Compound; Symmetry; Case; Theory; Remark; Result; experiment
BaAuUTe3; Cmcm; -; r2SCAN+rVV10; -; "magnetisation 0.18 T; spin polarisation at Fermi level 100 %"; -
CsRbB2Cl8; P-3, trigonal; -; r2SCAN+rVV10; -; "energy above hull 19 meV/atom; cohesive energy 3.68 eV/atom; density 2.64 g/cm³"; -
Y-Mg-Pt-Zn compound YMgPt2Zn2; P-3m1, trigonal; -; r2SCAN; -; "wavelength (dip in reflectance) 440 nm; reflectance (dip in reflectance) 45 %"; -
SrCuSn4; P21/m; -; r2SCAN; -; "width of hyperbolic range 0.00 eV; mean interband ε2 from 800 to 2500 nm 47"; -
nickel gold zinc nitride Ni6AuZnN2; Fm-3m, cubic; -; r2SCAN; -; "field gradient Vzz (Ni) 5.18 ×10²¹ V/m²; field gradient's asymmetry (Ni) 0.52; quadrupole coupling size (Ni) 20.3 MHz; highest NQR line (Ni) 10.6 MHz; field gradient Vzz (Au) 0.00 ×10²¹ V/m²; field gradient Vzz (Zn) 0.00 ×10²¹ V/m²"; -
La-Pt-Zn-Ga compound La2Pt3Zn4Ga; P-4m2, tetragonal; -; r2SCAN; metallic, and in good metals electrons carry most of the heat; "bulk over shear modulus 5.40; longitudinal sound speed 3.62 km/s; transverse sound speed 1.40 km/s; mean sound speed 1.58 km/s; Debye temperature 176 K; minimum lattice thermal conductivity 0.50 W/(m K)"; -
Hf2OsH2; I4/mmm; 189Os Mössbauer spectrum; r2SCAN; -; isomer shift against a source of ¹⁸⁹Ir (Os) -1.03 mm/s; -
C4H6CuO6; P21/c; -; r2SCAN+rVV10; -; volume 8.9 Å³ per atom; volume = 9.67 Å³/atom (293 K, diffraction)